First-principles data

| crystal | space group | system | expt. | theory | remark | result |
|---|---|---|---|---|---|---|
| Pd2Pb | P63/mmc | +2% biaxial strain in the (0001) plane | - | r2SCAN | - | calculated energy gap 0.00 eV |
| ZrNb3N4 | Pm-3m | - | - | PET-MAD-S 1.6 (machine-learned potential) | - | cell volume per atom 11.1 Å^3/atom |
| TiAu2 | I4/mmm | - | - | PBEsol | - | magnetization M 0.10 μ_B/atom |
| Cs2MnF2Br4 | I4/mmm | - | - | GAM | - | magnetization M 0.33 μ_B/atom |
| Pt8Ni | I4/mmm | - | - | PET-OMat-S (machine-learned potential) | - | C44 75.88 GPa; polycrystalline Poisson's ratio ν (Hill average) 0.391; longitudinal sound speed in the polycrystalline material 3.891 km s⁻¹; shear sound speed (polycrystalline) 1.647 km s⁻¹; Debye temperature from elastic constants 224.1 K |
| V3Al | P4/mmm | - | - | PBEsol | - | Debye temperature from elastic constants 522.7 K |
| C22H12N2O2S | P-1 | at 3 GPa | - | r2SCAN+D3(BJ) | doubtful: the cell may not be fully relaxed | m_e* 3.79 m₀ |
| N | C2221 | at 0.5 GPa | N2 (Pa-3): optical gap 8.5 eV (film, 6 K, VUV absorption) | M06-SX | - | calculated direct band gap 10.37 eV; median of the optical transition energies 14.78 eV |
| Zr3Se2Te4 | P-3m1 | - | - | r2SCAN+rVV10 | - | electronic density of states near the Fermi level (within about 0.2 eV) 0.243 states/eV per atom |
| Ba2SrTi3O9 | Amm2 | -1.5% biaxial strain in the (010) plane | - | r2SCAN | - | calculated energy gap 2.48 eV |
| W3MoO12 | I4mm | -2% biaxial strain in the (110) plane | - | r2SCAN | doubtful | m_e* 0.26 m₀ |
| CePtSi | I41md | at 4.5 GPa | - | OFR2 | - | 589 nm reflectivity 56.39 %; refractive index at 589 nm 2.445; 589 nm extinction coefficient 3.249; refractive index at 193 nm 1.532; 193 nm extinction coefficient 1.974 |
| In2Ga3P4Sb | Cm | -2.4% uniaxial strain along [010] | - | GAM | - | calculated direct band gap 0.866 eV |
| InBPSb | P3m1 | -2.4% uniaxial strain along [1-100] | - | PBEsol | - | cell volume per atom 21.2 Å^3/atom |
| Y6WO12 | R-3 | - | - | HSE06+BSE | - | binding energy E_b of the lowest-energy direct exciton 1.058 eV; 589 nm reflectivity 13.60 %; refractive index at 589 nm 2.168 |
| RuNiCu | Imm2 | +0.8% uniaxial strain along [010] | - | TPSS | - | electronic density of states near the Fermi level (within about 0.2 eV) 1.487 states/eV per atom; mean carrier speed at the Fermi energy 2.055 10⁵ m/s |
| SrIn2SnO6 | R-3 | - | - | LDA | doubtful | m_h* (harmonic average over directions) 2.272 m₀ |
| CuFeBi | P4/nmm | +0.8% uniaxial strain along [001] | - | vdW-DF-C09 | - | electronic density of states near the Fermi level (within about 0.2 eV) 0.391 states/eV per atom; near-E_F spin polarization -7.35 %; highest spin moment of any atom 2.446 μB |
| CrNi6Sn | P4/mmm | - | - | LDA | - | magnetization M 0.22 μ_B/atom |
| Cs2SiF6 | Fm-3m | on the lattice of Cs2GeF6 | - | r2SCAN | - | average distance from each atom to its closest neighbor 2.039 Å; Si-site bond length averaged over the 6 nearest neighbours 1.701 Å |
| Mn2GeBr6 | C2/m | - | - | r2SCAN+rVV10 | - | m_h* (harmonic average over directions) 1.129 m₀; highest spin moment of any atom 4.607 μB |
| SnS2O6 | P-3m1 | - | - | r2SCAN+D3(BJ) | - | m_e* 1.56 m₀ |
| V5CuOs4 | P4/mmm | on the lattice of V5CuFe4 | - | AM05 | - | electronic density of states near the Fermi level (within about 0.2 eV) 1.124 states/eV per atom |
| Ta2NiSi2 | P4/mbm | - | - | TM | - | calculated energy gap 0.00 eV |
| Bi4SeS2 | R-3m | - | - | r2SCAN+rVV10 | - | lattice constant a 4.208 Å; unit-cell parameter c 39.91 Å; ρ_calc 7.969 g/cm³; average distance from each atom to its closest neighbor 2.883 Å |
| Cu2AlGaSSe3 | P1 | - | - | PET-MAD-S 1.6 (machine-learned potential) | - | cell volume per atom 20.9 Å^3/atom |
| Mg3Zn3S4Te2 | P3m1 | - | - | BEEF-vdW | - | formation enthalpy -0.90 eV per atom |
| GaAlBP3 | Cm | on the lattice of GaAlBAs3 | - | PBEsol | - | bulk modulus B_0 57 GPa |
| C28H22O2S4 | P21/c | at 1 GPa | - | LMBJ | - | calculated direct band gap 1.455 eV |
| NbCo4Al3 | P4/mmm | - | - | HSE06 | - | calculated energy gap 0.00 eV |
| FeCo3Pd | Imm2 | - | - | SCAN+rVV10 | - | calculated energy gap 0.00 eV |
| SrCaF4 | P4/mmm | -2% biaxial strain in the (001) plane | - | r2SCAN | - | m_e* 0.60 m₀ |